Q: What does HSE06@PBE give for Ge5SiN8 [R-3m] (+3% (0001) biaxial strain)?
A: The computed smallest direct gap is 2.843 eV.

Task: estimate the SevenNet-0 (machine-learned potential) result for MoCo3Si8 [Cmmm] (remark: doubtful: it relaxed to a cell whose proportions differ from the given one's by over 8%; without LO-TO splitting).
Answer: highest zone-center phonon 370 cm⁻¹

As measured, Cr3Si (Pm-3n) has a volume of 11.81 Å³/atom (diffraction).
Q: What does PET-OMat-S (machine-learned potential) give for Cr3Si [Pm-3n]?
A: The volume is 11.5 Å³ per atom.

Task: estimate the GGA-PBE result for GeSi2O6 [C2] (uniaxial [001] strain of -2.4%) (remark: doubtful).
Answer: shortest distance from Ge to its first shell of neighbours 1.751 Å and longest distance from Ge to its first shell of neighbours 1.753 Å

Task: estimate the GGA-PBEsol result for In3GaP3As [R3m] (+1% biaxial strain in the (0001) plane).
Answer: strain normal to the (0001) plane -0.569 %

Task: estimate the GGA-PBE result for SiSn [P3m1] (-1% (11-20) biaxial strain).
Answer: volume 27.7 Å³ per atom

Q: What does GGA-PBEsol give for ScAgV2O6 [I-42m]?
A: The density is 5.709 g/cm³, the mean distance to the nearest neighbour is 1.986 Å, the lattice constant a is 5.190 Å, the lattice constant c is 7.575 Å and the mean distance from the V site to its 6 nearest neighbours is 1.912 Å.

As measured, Y2O3 (C) has a formation enthalpy of -1905.3 kJ/mol (298 K).
Q: What does DFT-LDA give for monoclinic Y2O3 [C2/m] (remark: doubtful: it includes the strain energy of another functional's geometry)?
A: The formation energy is -3.96 eV per atom.